Simulation summary

According to r2SCAN, SnGe3STeSe2 (space group Aem2) (remark: doubtful: it includes the strain energy of another functional's geometry) has an energy relative to the Pm order with 62% unlike pairs of 12.42 meV/atom.
According to PBEsol, ordered Ga0.25Al0.75As (space group R3m, no. 160) (-1% biaxial strain in the (0001) plane) has a strain normal to the (0001) plane of 0.532 %.
According to r2SCAN+rVV10, 3R graphite (carbon) (at 2 GPa) has a lattice constant a of 2.453 Å, a lattice constant c of 9.651 Å, a density of 2.379 g/cm³, a mean distance to the nearest neighbour of 1.416 Å, a shortest distance from C to its first shell of neighbours of 1.416 Å and a longest distance from C to its first shell of neighbours of 1.416 Å. As measured, C (3R graphite, R-3m) at ambient pressure has a = 2.46 Å. As measured, C (phase not stated) at ambient pressure has a density of 2250 kg/m³, or 2.25 g/cm³ (293 K, not diamond).
According to r2SCAN, Al2Co2NiRu3 (space group P4/mmm, no. 123) has a magnetic moment of 0.95 μB per atom.
According to EV93, HgMg2S2Se (space group R3m, no. 160) has a hole mass (harmonic mean over directions) of 0.409 m_e.
According to SevenNet-0 (machine-learned potential), FeIrPt6 (space group I4/mmm) has a formation energy of 0.01 eV per atom.
According to r2SCAN, FeI3Rb (space group P63/mmc, no. 194) (spins parallel) has a largest spin moment on one atom of 3.372 μB.
At the LDA level, Cd3MgS2Se2 (space group Cmmm) (+1% uniaxial strain along [010]) shows an energy relative to the unstrained cell of 0.648 meV/atom and a uniaxial stress, positive in tension of 1.160 GPa.
According to WC, Ti2PtAl3 (space group P63/mmc) has a density of states within about 0.4 eV of the Fermi level of 0.909 states/eV per atom, a spin polarisation near the Fermi level of -6.89 % and a largest spin moment on one atom of 0.399 μB.
At the PBEsol level, F5GeK2NaO (space group I4mm, no. 107) (+1.5% biaxial strain in the (110) plane) shows an electron effective mass of 0.57 electron masses.
According to PET-OMat-S (machine-learned potential), Hf2InN (space group R-3m, no. 166) (+1% uniaxial strain along [11-20]) has a volume of 17.0 Å³ per atom.
According to HSE06+D3(BJ), Cl6InY (space group C2/c, no. 15) has a median energy of the optical transitions of 10.19 eV.
At the PBEsol level, As2Ga3InSb2 (space group P3m1, no. 156) (+2.4% uniaxial strain along [1-100]) shows a volume of 27.4 Å³ per atom.
According to GW (G0W0@HSE06), RbAuS2O8 (space group P-1) has a calculated smallest direct gap of 5.691 eV.
According to PET-OMat-S (machine-learned potential), dicobalt boride (space group I4/mcm, no. 140) has a volume of 8.7 Å³ per atom. As measured, Co2B (I4/mcm) has a volume of 8.85 Å³/atom (diffraction).
According to PBEsol+DMFT, Mn3P (space group I-4) (+0.8% uniaxial strain along [001]) has a largest lasting moment of a d shell in the paramagnet of 0.728 μB, a largest instantaneous moment of a d shell of 2.167 μB and a mass enhancement of the quasiparticles of 1.791.
According to SevenNet-l3i5 (machine-learned potential), Ge6MoTi2 (space group C222, no. 21) (-0.5% biaxial strain in the (001) plane) has a volume of 15.9 Å³ per atom.
According to r2SCAN, HfPtS4 (space group I41md, no. 109) has a density of 6.775 g/cm³, a mean distance to the nearest neighbour of 2.405 Å, a lattice constant a of 8.061 Å, a lattice constant c of 7.570 Å and a mean distance from the Hf site to its 6 nearest neighbours of 2.501 Å.
At the PBEsol level, PdPt2SbTe (space group P21/m, no. 11) shows a volume of 19.8 Å³ per atom.
According to PBE+U, Bi5Ca4O13V (space group Pm, no. 6) has a largest spin moment on one atom of 1.890 μB.
According to r2SCAN, ordered Fe2Ga0.5Al2.5 (space group P4/mmm, no. 123) (spins ferromagnetic) has a density of states within about 0.4 eV of the Fermi level of 0.517 states/eV per atom, a spin polarisation near the Fermi level of -38.39 % and a largest spin moment on one atom of 2.023 μB.
According to SevenNet-l3i5 (machine-learned potential), Bi2CaO6Zr (space group P-6m2, no. 187) (remark: without LO-TO splitting) has a highest zone-center phonon of 626 cm⁻¹.
At the r2SCAN level, C2Ge3Hf2Si3 (space group R3m, no. 160) shows a formation energy of 0.20 eV per atom.
At the HSE06 level, FeIn3Ir4 (space group P4/mmm, no. 123) (-1.2% biaxial strain in the (001) plane) shows a magnetic moment of 0.58 μB per atom.
At the PET-OMat-S (machine-learned potential) level, OsSi2V5 (space group P-4m2, no. 115) shows a volume of 13.0 Å³ per atom.
At the MS2 level, NbCu2 (space group I4/mmm) shows a formation energy of 0.07 eV per atom.
At the r2SCAN+D3(BJ)-ATM level, Ge2H8NO2P (space group P21/c, no. 14) shows a static dielectric constant of 4.9.
According to PBEsol, tin monosulfide (space group P63mc, no. 186) has a volume of 29.5 Å³ per atom. Experimentally, SnS (Pnma) has a volume of 24.19 Å³/atom (diffraction).
At the rev-vdW-DF2 level, 1T-HfS2 (space group P-3m1) shows an elastic constant C13 of 8.56 GPa, an elastic constant C33 of 40.57 GPa, an elastic constant C44 of 11.47 GPa and a Poisson's ratio (Hill average) of 0.213.
According to MACE-MPA-0 (machine-learned potential), Hf2Ir3Ru3Sc3Zr (space group Imm2, no. 44) (-1.5% biaxial strain in the (010) plane) has an energy relative to the unstrained cell of 7.685 meV/atom and a mean in-plane stress, positive in tension of -4.963 GPa.
According to r2SCAN, K2S7SeSn4 (space group P1, no. 1) (+2% biaxial strain in the (010) plane) has a hole mass (harmonic mean over directions) of 2.741 m_e, an energy relative to the unstrained cell of 2.620 meV/atom and a mean in-plane stress, positive in tension of 0.721 GPa.
According to PBEsol, Cu3LuP2 (space group P-3m1, no. 164) has a volume of 14.0 Å³ per atom.